Computed values

GeO2 (space group C2/m) | hybrid DFT (HSE06) | computed smallest direct gap: 4.03 eV | calculated density: 5.37 g/cm3 | signed distance to the hull of all other phases (positive above): 122 meV atom⁻¹; vs experiment: GeO2 (rutile, P42/mnm): band gap = 4.68 eV (10 K, optical absorption); GeO2 (tetragonal, P42/mnm): density = 6.239 g/cm³ (298 K)